1. tetragonal B1 W2 [No. 140], uniaxial [100] strain of +1.5%: SCAN+rVV10 atomic volume 12.2 A^3/atom; vs experimental value: unstrained B1 W2 (I4/mcm): volume = 12.26 Å³/atom (diffraction)
2. Zr4SnC2Se [P-6m2]: MACE-MPA-0 (machine-learned potential) bulk elastic modulus 147 GPa
3. BaRu [P63/mmc]: TM electronic density of states near the Fermi level (within about 0.2 eV) 1.508 states/eV per atom, mean carrier speed at the Fermi energy 3.340 10⁵ m/s
4. orthorhombic Ag7 Au1 Sb2 Sn2 [No. 42]: r2SCAN formation enthalpy 0.05 eV per atom
5. cubic Ag1 Al1 Hf1 Pd1 [No. 216]: r2SCAN+SOC atomic volume 16.9 A^3/atom
6. orthorhombic Ag2 Al1 Ga1 Sr1 [No. 44]: PET-OMAD-S (machine-learned potential) (remark: doubtful: it relaxed to a cell whose proportions differ from the given one's by over 8%) formation enthalpy -0.29 eV per atom
7. tetragonal Bi1 Ga4 P2 Sb1 [No. 115]: HISS theoretical E$_{g}$^dir 0.726 eV, hole effective mass (harmonic mean over directions) 0.121 mₑ
8. orthorhombic Cu1 O2 Sr1 [No. 63]: HISS maximum local spin moment 0.767 μB